First-principles data

We ran r²SCAN+rVV10 on Rb₂Sr(TeO₃)₂ (R3̄m) and found that its calculated density is 4.57 g/cm³, its E_hull (compound itself excluded from the hull) is 26 meV per atom and its cohesive energy (E_coh) is 4.20 eV per atom. We ran r²SCAN+U on NaMnF₄ (P2₁/c) and found that its current spin polarization P (maximized over direction) is 0.0 %, its maximum altermagnetic spin splitting is 0.00 eV, its mean altermagnetic band splitting is 0.000 eV and its energy of the lowest non-altermagnetic order relative to the lowest altermagnetic order is -10.0 meV per magnetic atom. When B₈Se₁₂S₃I₆ (P2₁/m) is calculated with r²SCAN+rVV10, the average volume per atom is 29 A^3/atom. We ran r2SCAN meta-GGA on Hf4Os5Sn (R-3m) (no spin) and found that its modulus of elasticity in shear is 124 GPa and its tensile modulus is 317 GPa. When CdRh2Se4 (Fd-3m) is calculated with HSE06 hybrid DFT, the calculated E_gap is 1.3 eV. When BiMg₂AlO₆ (C2/m) is calculated with r2SCAN meta-GGA, the total magnetic moment per atom is 0.0 μB per atom. We ran r²SCAN+rVV10 on PdClF (I4₁) and found that its calculated density is 4.97 g/cm³, its E_hull (compound itself excluded from the hull) is 48 meV per atom and its cohesive energy (E_coh) is 3.24 eV per atom. When Re₂OsC (P6̄m2) is calculated with r2SCAN meta-GGA, the modulus of elasticity in shear is 271.3 GPa and the tensile modulus is 671 GPa. We ran r²SCAN with independent particles and HSE06's gap, where absorption reaches 1 per μm on GaPO₄ (C2) (gap: HSE06, wavelength: 589, thickness: 500) and found that its optical absorption edge taken at α = 1 μm⁻¹ is 7.49 eV. When LiGaO₂ (P4₁2₁2) is calculated with DFT (PBEsol), the ΔHf is -2.1 eV per atom. We ran r2SCAN meta-GGA on FeNi₄P (C2/m) and found that its calculated density is 8.34 g/cm³, its E_hull (compound itself excluded from the hull) is 156 meV per atom, its cohesive energy (E_coh) is 4.61 eV per atom and its N(EF) is 0.60 per eV per atom. When Os₄GeSi₃ (R3) is calculated with r²SCAN+rVV10, the total magnetic moment per atom is 0.0 μB per atom. When YPt₂Al (Pnma) is calculated with DFT (PBE), the calculated density is 11.36 g/cm³, the cohesive energy (E_coh) is 5.83 eV per atom and the N(EF) is 0.54 per eV per atom. When BN (F-43m) is calculated with vdW-DF-cx, the ΔHf is -1.4 eV per atom. In the lab, it shows a formation enthalpy of -1.383 eV/atom (powder, 298.15 K, fluorine bomb calorimetry). When Cs₂Cr₃ZrO₁₂ (R32) is calculated with r2SCAN meta-GGA, the total magnetic moment per atom is 0.0 μB per atom. We ran DFT (PBE) on IrSBr (F4̄3m) and found that its ΔHf is -0.3 eV per atom. We ran r2SCAN meta-GGA on YZrMn₄ (F4̄3m) and found that its average volume per atom is 18 A^3/atom. We ran r2SCAN meta-GGA on Sr₄Cu₃MnO₉ (Pm3̄n) and found that its maximum local magnetic moment is 2.71 Bohr magnetons, its Js is 0.00 T and its energy by which FM order is favored over the best competing order is -118 meV per magnetic atom. When U₃IrPt₂Sn₃ (P6̄2m) is calculated with DFT (PBE), the maximum local magnetic moment is 2.25 Bohr magnetons, the Js is 0.47 T, the abs((N_↑ − N_↓)/(N_↑ + N_↓)) at EF is 87 % and the energy by which FM order is favored over the best competing order is 38 meV per magnetic atom. We ran r²SCAN+rVV10 on Na4Ge2Te5 (P-1) and found that its average volume per atom is 31 A^3/atom. Measurements on it find a volume of 31.18 Å³/atom (diffraction). We ran r2SCAN meta-GGA on CaRhIn (Pnma) and found that its calculated density is 6.54 g/cm³, its cohesive energy (E_coh) is 3.92 eV per atom and its N(EF) is 0.51 per eV per atom. When Mn2Cu2SbP (P4mm) is calculated with r2SCAN meta-GGA, the total magnetic moment per atom is 0.0 μB per atom. We ran r²SCAN+rVV10 on Mn2CrI3Br4 (C2/m) and found that its total magnetic moment per atom is 1.3 μB per atom. We ran r²SCAN+U on K₂MnP₂O₇ (P1) and found that its calculated density is 2.70 g/cm³ and its E_hull (compound itself excluded from the hull) is 27 meV per atom.